Calculated properties

DD-r2SCANH gives ordered K0.5Li0.5NbSe3 (#146) a theoretical direct band gap of 1.466 eV. mBEEF predicts that BeCdZnSe3 (#44) (uniaxial strain ∥ [010]: -3.6%, transverse dimensions constant) has a theoretical direct band gap of 2.056 eV. HSE06+D3(BJ) predicts that C2N4O4Se3 (#15) (at the lattice parameters of C2N4O4S3) has a theoretical direct band gap of 1.770 eV. rSCAN predicts that P3Cl14Br (I4/m) (-3% uniaxial strain along [110]) has a theoretical direct band gap of 2.127 eV. r2SCAN0 gives C2I4O2Pt2 (#15) a theoretical direct band gap of 3.619 eV. HSE06 gives Sr4MgS5 (#139) a theoretical direct band gap of 3.252 eV. HSE12 predicts that CdSbTe2Cl (#12) has a theoretical direct band gap of 1.645 eV, a directional harmonic mean hole mass ⟨1/mh*⟩⁻¹ of 0.422 m_0, a Hill-averaged shear modulus GH of 11.51 GPa, an E_Hill of 29.10 GPa, a Voigt-Reuss-Hill Poisson ratio ν_VRH of 0.264 and a longitudinal sound speed in the polycrystalline material of 2.576 km s⁻¹. SCAN gives InGaAlP3 (#156) a theoretical direct band gap of 1.454 eV. mTASK predicts that Au2ZnSiSe4 (#31) (uniaxial [001] strain of -1%) has a theoretical direct band gap of 2.089 eV. HSE06+D3 predicts that CSe2 (P42/mnm) has a theoretical direct band gap of 3.234 eV. HSE06 predicts that Ca2GeAs2 (#36) has a theoretical direct band gap of 0.913 eV. r2SCAN gives Mg2SrUO6 (#148) a theoretical direct band gap of 2.538 eV. PBEsol predicts that ZnMg5Se4Te2 (#156) has a theoretical direct band gap of 0.763 eV. DD-RSH-CAM gives SnZnSSe (#156) (ε_biax = +3% in the (0001) plane) a theoretical direct band gap of 1.297 eV. r2SCANh gives RbY2TlSe4 (#187) ((11-20) biaxial strain, ε∥ = +2%, ε⊥ = 0) a theoretical direct band gap of 3.625 eV. HISS+SOC gives C6H14N2Te10 (#2) a theoretical direct band gap of 1.702 eV. SOGGA11 predicts that PbFBr (#63) (starting from the Cmcm structure) has a theoretical direct band gap of 3.504 eV. PBEsol gives α-TeO2 (P41212) (-1% uniaxial strain along [001]) a theoretical direct band gap of 2.860 eV. In the lab, unstrained TeO2 (alpha-TeO2 (paratellurite), P41212) shows a smallest direct gap of 3.79 eV (powder, diffuse reflectance spectroscopy). HSE06 gives Ca3Ga2O6 (#167) a theoretical direct band gap of 3.908 eV. LDA predicts that ordered Cd0.6Mg0.4Te (#160) (ε_biax = +0.8% in the (0001) plane) has a theoretical direct band gap of 0.912 eV. In experiments on Cd0.6Mg0.4Te (alloy, F-43m), the band gap is 2.35 eV (film, 5 K). HSE06+D3 gives C4H20B4Cl2N2O6 (#2) (at 2 GPa) a theoretical direct band gap of 5.369 eV. HSE06 gives Ag2HgSiSe4 (#31) a theoretical direct band gap of 1.034 eV and a median optical transition energy of 5.253 eV. r2SCAN50 gives ordered AlAs0.8Sb0.2 (#44) a theoretical direct band gap of 3.563 eV. GW (G0W0@r2SCAN) gives ordered NaSe0.5S0.5 (#186) (ε_biax = -1.6% in the (10-10) plane) a theoretical direct band gap of 2.750 eV. LDA gives Sc3SbIn2F14 (#44) (at 20 GPa) a theoretical direct band gap of 3.207 eV. evGW@r2SCAN gives ordered Al0.25Ga0.75SI (#8) a theoretical direct band gap of 3.545 eV. r2SCAN gives ZnGa2Se4 (#227) a theoretical direct band gap of 1.072 eV. When ZnGa2Se4 (defective stannite, I-42m) is measured, the band gap is 2.44 eV (single crystal, 0 K, temperature-dependent optical absorption). rVV10 gives Na2CrO4 (#148) (ε_biax = +1% in the (0001) plane) a theoretical direct band gap of 2.917 eV. HSE06+D3 gives HfTiSnS6 (#148) (uniaxial [11-20] strain of +0.75%) a theoretical direct band gap of 1.565 eV, a strain-induced change in total energy of 0.383 meV/atom and a uniaxial stress σ (positive in tension) of 0.849 GPa. WC gives a 2D sheet of Sn3S4Se2 (+3% in-plane biaxial strain) a theoretical direct band gap of 1.064 eV. DD-PBE0 gives InAl5P2As4 (#156) (ε_biax = -1% in the (0001) plane) a theoretical direct band gap of 1.798 eV and a median optical transition energy of 4.991 eV. TASK predicts that In5Ga3N8 (C222) has a theoretical direct band gap of 1.189 eV.